Compound; Symmetry; Case; Theory; Remark; Result; experiment
strontium calcium rhodium germanide SrCaRh2Ge2; P4mm, no. 99; -; HSE06; -; calculated band gap Eg 0.00 eV; -
In4NP2As; R3m, no. 160; at 8 GPa; PBEsol; -; mean atomic volume 21.3 Å3/atom; -
L12 CrPd3; -; -; r2SCAN; not the ground state; magnetization M 0.80 μ_B/atom; -
lithium lanthanum aluminum oxide Li2LaAlO4; I-42m, no. 121; -; r2SCAN+D3(BJ)-ATM; -; calculated Eg (direct) 5.509 eV; -
Rb3LaBr6; R-3; -; PBEsol; -; "lowest zone-center optical phonon frequency (negative if imaginary) 37.06 1/cm; average ε∞ 2.708; static refractive index n(0) averaged over directions 1.645; birefringence (ne − no) 0.027"; -
francium osmium fluoride FrOsF6; R-3m, no. 166; (10-10)-plane biaxial strain: -2%; r2SCAN+D3(BJ)-ATM; -; magnetization M 0.38 μ_B/atom; -
Cs4RbCuO2S; P4/mmm, no. 123; -; r2SCAN; -; lowest zone-center optical phonon frequency (negative if imaginary) 10.13 1/cm; -
lithium silver arsenide Li2AgAs; P63/mmc, no. 194; -; PET-OMat-S (machine-learned potential); -; ΔEf -0.50 eV/atom; -
TiZr2Al; I4/mmm; on the lattice of ScZr2Al; r2SCAN; -; "ρλ figure of merit for basal-plane transport 12.07 10⁻¹⁶ Ω m²; ρ0 × λ (∥ c) 27.86 10⁻¹⁶ Ω m²"; -
hafnium platinum oxide HfPtO4; I41md, no. 109; -; LDA; -; electron band mass 0.97 m0; -
intermetallic Y2MoAl3; R-3m, no. 166; fixed Sc2MoAl3 cell; PBEsol; -; "ab-plane electron-phonon resistivity at 300 K 46.74 μΩ cm; phonon-induced electrical resistivity in the c direction at 300 K 50.29 μΩ cm; EPC constant λ 0.517; electron mean free path (EMFP) at 300 K 3.885 nm"; -
rubidium potassium calcium phosphide RbKCa2P2; P4mm, no. 99; -; PET-OMat-S (machine-learned potential); -; mean atomic volume 32.6 Å3/atom; -
Ga5AlN4As2; P3m1, no. 156; -; MACE-MPA-0 (machine-learned potential); -; mean atomic volume 15.2 Å3/atom; -
Hf2Zr2CN3; Pmmm, no. 47; -; HSE06; doubtful: it includes the strain energy of another functional's geometry; ΔEf -1.72 eV/atom; -
cotunnite HfO2; Pnma; +2.4% biaxial strain in the (001) plane; r2SCAN+SOC; -; mean atomic volume 10.2 Å3/atom; unstrained HfO2 (P21/c): volume = 11.53 Å³/atom (diffraction)
chalcopyrite AgGaSe2; -; +2.4% strain along the [110] axis, no transverse cell relaxation; PBEsol; without LO-TO splitting; maximum zone-center phonon frequency (no LO-TO splitting) 230 1/cm; unstrained AgGaSe2 (I-42d): highest zone-centre phonon = 252.1 cm⁻¹ (polarised infrared spectroscopy)
intermetallic Rh4NiIrAl6; I4/mmm, no. 139; -; PET-OMat-S (machine-learned potential); without LO-TO splitting; maximum zone-center phonon frequency (no LO-TO splitting) 366 1/cm; -
scandium zirconium telluride Sc2ZrTe4; Cmmm, no. 65; -; HSE12; -; mean atomic volume 27.6 Å3/atom; -
Ga6Se5S; P3m1, no. 156; at 1.5 GPa; rVV10; -; lowest zone-center optical phonon frequency (negative if imaginary) 21.06 1/cm; -
MgZr3Pt2CuAl2; Amm2, no. 38; -; PBEsol; -; lowest zone-center optical phonon frequency (negative if imaginary) 97.91 1/cm; -
cesium magnesium hydride Cs2MgH4; I4/mmm, no. 139; (100)-plane biaxial strain: -2.4%; r2SCAN; -; mean atomic volume 18.9 Å3/atom; unstrained Cs2MgH4 (Pnma): volume = 23.59 Å³/atom (diffraction)
Ti3RuCN3; R3m, no. 160; -; r2SCAN; -; mean atomic volume 9.9 Å3/atom; -
InAl3SbAs3; P3m1, no. 156; fixed GaAl3SbAs3 cell; GW (G0W0 from HSE06); -; calculated band gap Eg 1.61 eV; -
intermetallic LiLuNiSn; F-43m, no. 216; -; LDA; -; "mh* (harmonic average over directions) 0.294 m0; Voigt–Reuss–Hill shear modulus 72.77 GPa; Young's modulus (Voigt–Reuss–Hill average) 177.5 GPa; second-order elastic constant C11 183.9 GPa; second-order elastic constant C12 66.13 GPa"; -
intermetallic Ti4AgAl3; I4/mmm, no. 139; -; PBEsol; -; calculated band gap Eg 0.00 eV; -
Mg6Se5S; P-62m, no. 189; -; LDA; -; "average ε∞ 6.556; static refractive index n(0) averaged over directions 2.560; birefringence (ne − no) 0.003"; -
scandium ruthenium carbide ScRu3C; Pm-3m, no. 221; -; LAK; -; mean atomic volume 13.9 Å3/atom; -
HfTiNbGa; P4mm; -; MACE-MPA-0 (machine-learned potential); -; "second-order elastic constant C44 67.97 GPa; VRH Poisson's ratio 0.336; longitudinal wave speed cL in a polycrystal 4.642 km/s; transverse elastic wave velocity in the polycrystal 2.307 km/s; Debye characteristic temperature from elastic data 292.9 K"; -
SbTe5; P2/m, no. 10; +3% equibiaxial strain in (001), other strain components zero; HSE06; -; "total energy per atom referenced to zero strain 13.89 meV atom⁻¹; average in-plane stress (tensile positive) 2.055 GPa"; -
barium gold phosphide BaAu2P4; I4/mmm, no. 139; -; LDA; doubtful: it includes the strain energy of another functional's geometry; ΔEf -0.41 eV/atom; -
gallium niobium oxide GaNbO4; C2/m, no. 12; +4.5% equibiaxial strain in (010), other strain components zero; r2SCAN; -; lowest zone-center optical phonon frequency (negative if imaginary) 111.4 1/cm; -
titanium vanadium carbide Ti2VC2; R-3m, no. 166; -; HSE06; without LO-TO splitting; maximum zone-center phonon frequency (no LO-TO splitting) 701 1/cm; -